Simulation summary

HSE06+D3(BJ) gives a sheet of WMo4Se10 (Cm) (1 layer) a computed lowest direct bandgap of 1.917 eV and a direction-averaged hole mass m_h (harmonic mean) of 0.502 mₑ. Experimentally, bulk Mo0.8W0.2Se2 (alloy, P63/mmc) has a smallest direct gap of 1.55 eV (single crystal, 300 K, A exciton transition energy, exciton binding not added, piezoreflectance).
optB88-vdW gives a sheet of ZrSnS2Se2 (under -0.5% of biaxial strain in its plane) (remark: doubtful) a work function of 6.3 eV.
SevenNet-l3i5 (machine-learned potential) gives RhO2 (Pa-3) a formation energy from the elements of -0.7 eV atom⁻¹. In experiments on RhO2 (P42/mnm), the formation enthalpy is -244.9 kJ/mol (powder, 298.15 K, solid-state EMF cell).
hybrid DFT (HSE06) gives a thin (100)-oriented layer of Sr2RhCuO6 (≈10 Å thick, O → C substitution at the outermost O sites) (remark: doubtful: the k-points may have missed a band edge, or a crossing of bands) an ionization energy of 5.0 eV.
DFT (r2SCAN) predicts that the LiGdO2(001) surface (Pnma) (thickness t = 7.9 Å) has a conduction band minimum below the vacuum level of 2.1 eV.
PET-OMat-S (machine-learned potential) predicts that Au6Ag2Zn3 (C2/m) (remark: without LO-TO splitting) has a maximum zone-center phonon frequency (no LO-TO splitting) of 145 cm^-1.
DFT-PBEsol gives the Sc5ZrAu4(110) surface (P4/mmm) (thickness t = 7.0 Å) a D(E) averaged from about 0.2 eV below to about 0.2 eV above E_F of 1.140 states/eV per atom.
hybrid DFT (HSE06) predicts that the Pd4AuIn(010) surface (C2/m) (thickness t = 5.9 Å) has a computed E_gap of 0.0 eV.
BLYP predicts that CsLiCuAgBr4 (C2) has an electron effective mass m* of 0.62 mₑ.
DFT-PBEsol gives a thin (100)-oriented layer of CaPdBi (thickness t ≈ 11 Å (ordered-cell indices), In substitution at the outermost Bi sites) a mean nearest-neighbour (NN) spacing of 2.799 angstrom, a vertical distance between the top and bottom atoms of 11.02 angstrom and a distance from a substituent to the closest unsubstituted atom of the slab of 2.637 angstrom.
vdW-DF3-opt1 gives neutral N_i in Ti3Mo2Al (P4/mmm) (supercell size: 24 atoms, reference: pure elements) (remark: doubtful: it includes the strain energy of another functional's geometry) a defect formation enthalpy ΔH_f of -2.3 eV.
vdW-DF-C09 gives neutral V_Ge in La2InGe (Amm2) (supercell size: 28 atoms, reference: pure elements) (remark: doubtful: it includes the strain energy of another functional's geometry) a defect formation enthalpy ΔH_f of 2.9 eV.
MACE-MPA-0+D3(BJ) (machine-learned potential) predicts that LiBa4Bi3O12 (Im-3m) has a formation energy from the elements of -2.0 eV atom⁻¹.
DFT (r2SCAN) predicts that neutral V_In (site 1 of 2) in ordered Sc0.375In0.375Ga0.25N (C2/m) (48-atom supercell) has a total spin magnetic moment of the cell of 3 Bohr magnetons and a largest local spin magnetic moment μ_spin of 0.502 Bohr magnetons.
DFT-PBEsol gives MnPt7Si2 (I4/mmm) (remark: not the ground state; without LO-TO splitting) a maximum zone-center phonon frequency (no LO-TO splitting) of 417 cm^-1.
MACE-MPA-0+D3(BJ) (machine-learned potential) gives neutral Ir_Mn in Nb2Mn3Ir (P63/mmc) (supercell size: 36 atoms, reference: pure elements) a defect formation enthalpy ΔH_f of -0.3 eV.
r²SCAN+D3(BJ) predicts that In2S5 (C2/m) has an average bond length from S to its 3 closest atoms of 2.487 angstrom.
hybrid DFT (HSE06) gives the BaSrCrO4(010) surface (P21/m) (thickness t = 14.4 Å) a surface energy of 0.5 J/m2.
hybrid DFT (HSE06) predicts that the hcp Ag(10-11) surface (P63/mmc) (thickness t = 10.9 Å) (remark: doubtful: it includes the strain energy of another functional's geometry) has a surface energy of 0.8 J/m2. Experiment gives Ag (Fm-3m) a mean surface energy of 1.14 J/m² (crystal-vapour).
r²SCAN+rVV10 predicts that NbWMo2Se8 (Cm) has an a of 26.57 angstrom, a cell length b of 3.348 angstrom and a unit-cell parameter c of 5.797 angstrom.
DFT-PBEsol gives vanadium on the chromium site (next to 4 Cr and 4 Ti) in TiCr2Mn (F-43m) (1 in every 16 substituted) a D(E) averaged from about 0.4 eV below to about 0.4 eV above E_F of 0.761 states/eV per atom.
r²SCAN+rVV10 predicts that a 2D sheet of MnCoS2 (P-4m2) (1 ML) has a work function of 5.0 eV.
DFT (LDA) predicts that the Co2BiO6(11-20) surface (P-31m) (thickness t = 9.7 Å) has a work function of 6.4 eV.
MACE-MPA-0 (machine-learned potential) predicts that Sc2Rh4Ag2B (I4/mmm) has a Voigt–Reuss–Hill shear modulus of 45.36 GPa, a Young's modulus (Voigt–Reuss–Hill average) of 123.3 GPa, a stiffness matrix element C11 of 231.2 GPa, a stiffness matrix element C12 of 75.31 GPa, a stiffness matrix element C13 of 123.9 GPa and a stiffness matrix element C33 of 207.6 GPa.